First-principles data

We ran HSE06 on orthorhombic La2S2Te [Immm] and found that its calculated energy gap is 2.75 eV.
When tetragonal CoPt7 [I4/mmm] is calculated with r²SCAN, the total magnetic moment per atom is 0.50 Bohr magnetons per atom.
We ran r²SCAN on tetragonal PTO [P4mm] and found that its cell volume per atom is 13.2 Å³ per atom. When it is measured, the volume is 12.66 Å³/atom (90 K, diffraction).
We ran r²SCAN on RbTlAu2I4 [I222] and found that its formation energy is -0.79 eV/atom.